First-principles data

Task: estimate the MACE-MPA-0+D3(BJ) (machine-learned potential) result for rhombohedral YGa2AlO6 (space group #146).
Answer: elastic constant C44 72.41 GPa, Poisson's ratio (Hill average) 0.302, longitudinal speed of sound in a polycrystal 6.987 km/s, transverse speed of sound in a polycrystal 3.721 km/s and elastic Debye temperature 567.9 K

Task: estimate the PET-MAD-S 1.6 (machine-learned potential) result for trigonal In3Al3PSb5 (space group #156).
Answer: elastic constant C44 22.23 GPa, Poisson's ratio (Hill average) 0.290, Vickers hardness (empirical estimate) 3.660 GPa, longitudinal speed of sound in a polycrystal 4.123 km/s, transverse speed of sound in a polycrystal 2.241 km/s and elastic Debye temperature 238.1 K

Task: estimate the PET-OMAD-S (machine-learned potential) result for rhombohedral Li2TaNbO6 (space group #148).
Answer: elastic constant C44 100.9 GPa, Poisson's ratio (Hill average) 0.236, longitudinal speed of sound in a polycrystal 6.560 km/s, transverse speed of sound in a polycrystal 3.856 km/s and elastic Debye temperature 579.9 K

Q: What does SevenNet-l3i5 (machine-learned potential) give for rhombohedral VTaCSi (space group #160)?
A: The elastic constant C44 is 74.73 GPa, the Poisson's ratio (Hill average) is 0.350, the longitudinal speed of sound in a polycrystal is 5.542 km/s, the transverse speed of sound in a polycrystal is 2.659 km/s and the elastic Debye temperature is 382.1 K.

Task: estimate the MACE-MPA-0 (machine-learned potential) result for tetragonal Al5Co2MnNi2 (space group #123).
Answer: elastic constant C44 125.4 GPa, Poisson's ratio (Hill average) 0.274, longitudinal speed of sound in a polycrystal 6.694 km/s, transverse speed of sound in a polycrystal 3.737 km/s and elastic Debye temperature 540.4 K

Q: What does MACE-MPA-0 (machine-learned potential) give for rhombohedral Ti4AlN5 (space group #166)?
A: The elastic constant C44 is 157.9 GPa, the Poisson's ratio (Hill average) is 0.242, the longitudinal speed of sound in a polycrystal is 9.253 km/s, the transverse speed of sound in a polycrystal is 5.401 km/s and the elastic Debye temperature is 845.4 K.

Task: estimate the Stillinger-Weber (force field) result for tetragonal Cd5Se4Te (space group #119).
Answer: elastic constant C44 32.52 GPa, Poisson's ratio (Hill average) 0.268, longitudinal speed of sound in a polycrystal 3.885 km/s, transverse speed of sound in a polycrystal 2.189 km/s and elastic Debye temperature 236.3 K

Q: What does PBEsol give for β-CoAl?
A: The elastic constant C44 is 153.0 GPa, the Poisson's ratio (Hill average) is 0.249, the longitudinal speed of sound in a polycrystal is 7.477 km/s, the transverse speed of sound in a polycrystal is 4.322 km/s and the elastic Debye temperature is 635.9 K.
Experiment gives it a Debye temperature of 630 K (calorimetric, adiabatic low-temperature calorimetry).

Q: What does PBE give for bcc Na?
A: The elastic constant C44 is 6.24 GPa and the Poisson's ratio (Hill average) is 0.342.
Experimentally, it has a C44 of 4.2 GPa (bcc) and a Poisson's ratio of 0.342 (bcc).

Q: What does PET-OMat-S (machine-learned potential) give for trigonal TaMo3N4 (space group #164)?
A: The elastic constant C44 is 220.3 GPa, the Poisson's ratio (Hill average) is 0.255, the longitudinal speed of sound in a polycrystal is 7.668 km/s, the transverse speed of sound in a polycrystal is 4.398 km/s and the elastic Debye temperature is 668.7 K.

Q: What does r²SCAN give for CSi3 (space group P-4m2)?
A: The elastic constant C44 is 126.2 GPa.

Q: What does MACE-MPA-0 (machine-learned potential) give for trigonal HgMnS2 (space group #156)?
A: The elastic constant C44 is 12.91 GPa.

Q: What does PET-OMat-S (machine-learned potential) give for hexagonal LuCo3P2 (space group #191)?
A: The elastic constant C44 is 68.59 GPa, the Poisson's ratio (Hill average) is 0.287, the longitudinal speed of sound in a polycrystal is 5.716 km/s, the transverse speed of sound in a polycrystal is 3.123 km/s and the elastic Debye temperature is 442.6 K.

Task: estimate the PET-MAD-S 1.6+D3(BJ) (machine-learned potential) result for KSbS2 (space group R-3m).
Answer: elastic constant C44 30.22 GPa

Task: estimate the MACE-MPA-0 (machine-learned potential) result for tetragonal LaMnPS (space group #129) (remark: doubtful: it relaxed to a cell whose proportions differ from the given one's by over 8%).
Answer: elastic constant C44 55.08 GPa

Q: What does SevenNet-l3i5 (machine-learned potential) give for rhombohedral Zr4TiO10 (space group #166)?
A: The elastic constant C44 is 127.7 GPa, the Poisson's ratio (Hill average) is 0.338, the longitudinal speed of sound in a polycrystal is 7.777 km/s, the transverse speed of sound in a polycrystal is 3.850 km/s and the elastic Debye temperature is 578.7 K.